DFT results

HSE06@PBE gives a thin film exposing the (110) face of indium phosphide (roughly 8 angstroms thick) a calculated smallest direct gap of 1.830 eV.
GGA-PBE gives the (110) face of NaCl-type barium selenide (18.9 Å thick film) a calculated smallest direct gap of 1.685 eV. Experimentally, bulk BaSe (NaCl type, Fm-3m) has a smallest direct gap of 3.66 eV (single crystal, 2 K, direct gap at X point).
SCAN predicts that In3PAs2 (space group C2) has a calculated smallest direct gap of 0.457 eV. Experimentally, In3PAs2 (alloy, F-43m) has a band gap of 0.7 eV (0 K, transmission edge and photoluminescence).
GGA-PBEsol predicts that the (010) face of GaInN2 (space group Pmc21) (11.7 Å thick film) has a calculated smallest direct gap of 0.523 eV. Experiment gives In0.5Ga0.5N (alloy, wurtzite, P63mc) a band gap of 1.75 eV (film, 295 K, optical absorption).
GGA-PBE predicts that the (11-20) surface of wurtzite AlP (space group P63mc) (15.5 Å film) has a calculated smallest direct gap of 1.913 eV. In experiments on bulk AlP (cubic, F-43m), the smallest direct gap is 3.6 eV (4.2 K, at Γ point).
HSE06@PBE predicts that the (110) face of O2PbSn (space group Imma) (7.9 Å thick film) has a calculated smallest direct gap of 2.604 eV.
GGA-PBE gives the (110) face of diamond cubic silicon (space group Fd-3m) (H-passivated thin film, t = 5.8 Å) a calculated smallest direct gap of 1.492 eV. As measured, bulk Si (Fd-3m) has a smallest direct gap of 3.4 eV (298 K, at Γ).
HSE06@PBE gives the (100) face of CCsNS (space group Pnma) (15.9 Å thick film) a calculated smallest direct gap of 5.206 eV.